{"formula": "IrMoO5", "sg": "Amm2", "xc": "r²SCAN", "lattice constant a [Å]": 3.762, "lattice constant b [Å]": 3.924, "lattice constant c [Å]": 12.39, "density [g/cm³]": 6.687, "mean distance to the nearest neighbour [Å]": 1.886, "shortest distance from O to its first shell of neighbours [Å]": 1.771}
{"formula": "LiFe2ZnAs2", "sg": "Pmma", "case": "+1% biaxial strain parallel to (001)", "xc": "PET-OMAD-S (machine-learned potential)", "volume [Å³ per atom]": 14}
{"formula": "lonsdaleite (carbon)", "sg": "P6_3/mmc", "case": "P = 2 GPa", "observed": "C (diamond, Fd-3m) at ambient pressure: band gap 5.4 eV (298 K)", "xc": "PBEsol+D3", "calculated band gap [eV]": 3.0}
{"formula": "zinc-blende InSb", "sg": "F-43m", "case": "+2% uniaxial strain along [001], other dimensions held", "xc": "GGA-PBE", "energy relative to the unstrained cell [meV/atom]": 1.715, "uniaxial stress, positive in tension [GPa]": 1.081}
{"formula": "tantalum diselenide", "sg": "P6_3/mmc", "case": "+1.5% biaxial strain parallel to (0001)", "xc": "PBE+D3(BJ)", "remark": "without LO-TO splitting", "highest zone-center phonon frequency [cm⁻¹]": 255}
{"formula": "lead titanate", "sg": "P4mm", "case": "+3.6% biaxial (001) strain at constant perpendicular cell length", "xc": "LDA", "mean distance to the nearest neighbour [Å]": 2.018, "shortest distance from O to its first shell of neighbours [Å]": 1.770, "longest distance from O to its first shell of neighbours [Å]": 2.021}
{"formula": "CdMnV2O6", "sg": "Pc", "xc": "r²SCAN", "largest spin moment on one atom [μB]": 4.500}
{"formula": "Sb4OSe4Te", "sg": "Cm", "case": "-1% biaxial strain parallel to (100)", "xc": "PBE+D3(BJ)", "energy relative to the unstrained cell [meV/atom]": 1.388, "mean in-plane stress, positive in tension [GPa]": -0.838}
{"formula": "ZrWMo2N4", "sg": "P2/m", "case": "P = 1.5 GPa", "xc": "rSCAN", "density of states within about 0.2 eV of the Fermi level [states/eV per atom]": 0.446}
{"formula": "Mn2VSbTe5", "case": "sheet", "xc": "GGA-PBEsol", "remark": "doubtful", "work function [eV]": 5.0}
{"formula": "As6SSe4Te4", "case": "free-standing 2D crystal, lattice fixed to that of Sb6SSe4Te4", "xc": "r²SCAN", "remark": "doubtful: a control may not isolate what it is meant to, or may not be quite as described", "ionization potential [eV]": 5.6}
{"formula": "HfZr2O6", "sg": "I4/mmm", "case": "at 12 GPa", "xc": "GGA-PBE", "mean electron effective mass [electron masses]": 0.77}
{"formula": "zirconium dialuminide", "sg": "Fddd", "observed": "ZrAl2 (C14 Laves, MgZn2 type (hP12), P63/mmc): formation enthalpy -168.9 kJ/mol, or -0.5835 eV/atom (298 K, solution calorimetry in liquid Al)", "xc": "GGA-PBEsol", "formation energy [eV per atom]": -0.2}
{"formula": "NiSi2", "sg": "Fm-3m", "observed": "volume 13.17 Å³/atom (diffraction)", "xc": "GFN1-xTB (tight binding)", "volume [Å³ per atom]": 15}
{"formula": "MgZn4S5", "sg": "R3m", "case": "-1.5% biaxial strain parallel to (0001)", "xc": "GGA-PBEsol", "calculated smallest direct gap [eV]": 2.203}
{"formula": "Mo2SiN", "sg": "P4/mmm", "xc": "PET-OMat-S (machine-learned potential)", "lowest optical phonon at the zone centre (negative if imaginary) [cm⁻¹]": -325.0}
{"formula": "WCoGe", "sg": "P-62m", "case": "FM ordering", "xc": "GGA-PBE", "net magnetic moment [μB per atom]": 0.3}
{"formula": "MgZnO2", "sg": "Cm", "case": "+3% uniaxial strain along [001]", "observed": "MgZnO2 (alloy, P63mc): band gap 4.5 eV (film)", "xc": "PW91", "calculated smallest direct gap [eV]": 1.905}
{"formula": "Cd4S3Se", "sg": "P3m1", "xc": "GGA-PBE", "lowest optical phonon at the zone centre (negative if imaginary) [cm⁻¹]": 29.53}
{"formula": "In2SbP", "sg": "P-4m2", "xc": "PBE0", "calculated band gap [eV]": 0.8}
{"formula": "PtCu2Ga2", "sg": "R3m", "xc": "GGA-PBE", "volume [Å³ per atom]": 15}
{"formula": "AgCuAl", "sg": "Imm2", "case": "P = 3 GPa", "xc": "GGA-PBEsol", "density of states within about 0.2 eV of the Fermi level [states/eV per atom]": 0.221, "mean Fermi velocity [10⁵ m/s]": 11.02}
{"formula": "Zr2Pt3S2Se8", "sg": "P-3m1", "case": "uniaxial strain ε = +1.2% along [11-20]", "xc": "optB88-vdW", "density of states within about 0.4 eV of the Fermi level [states/eV per atom]": 0.188}
{"formula": "Y2RhZn", "sg": "P4/mmm", "case": "-1.5% biaxial strain parallel to (001)", "xc": "WC", "remark": "doubtful", "mean Fermi velocity [10⁵ m/s]": 3.823}
{"formula": "Si2GeSn", "sg": "Pm", "case": "+4.5% biaxial strain parallel to (010)", "xc": "GGA-PBE", "calculated band gap [eV]": 0.0}
{"formula": "HfZrTi2Nb2N6", "sg": "P3m1", "xc": "GGA-PBEsol", "density of states within about 0.4 eV of the Fermi level [states/eV per atom]": 0.389}
{"formula": "ZrPtSe4", "case": "free-standing 2D crystal", "xc": "GGA-PBEsol", "ionization potential [eV]": 5.0}
{"formula": "B1 cadmium sulfide", "case": "starting from the Pmmn structure", "xc": "PET-OMAD-S+D3(BJ) (machine-learned potential)", "energy relative to the zinc blende structure [meV/atom]": 19.46}
{"formula": "ZrWSn2Se4S4", "sg": "C2/m", "case": "+1.5% biaxial strain in the (100) plane", "xc": "MACE-MPA-0 (machine-learned potential)", "energy relative to the unstrained cell [meV/atom]": 2.432, "mean in-plane stress, positive in tension [GPa]": 1.001}
{"formula": "In2NP", "sg": "P-6m2", "xc": "MACE-MPA-0 (machine-learned potential)", "remark": "doubtful: it includes the strain energy of another functional's geometry", "formation energy [eV per atom]": 0.6}
{"formula": "Mg4SSeTe2", "sg": "Amm2", "xc": "GGA-PBEsol", "volume [Å³ per atom]": 29}
{"formula": "Sr3ZrHfTiO9", "sg": "Amm2", "case": "+1.5% biaxial strain in the (100) plane", "xc": "r²SCAN", "hole mass (harmonic mean over directions) [m_e]": 1.461, "energy relative to the unstrained cell [meV/atom]": 6.191, "mean in-plane stress, positive in tension [GPa]": 4.998}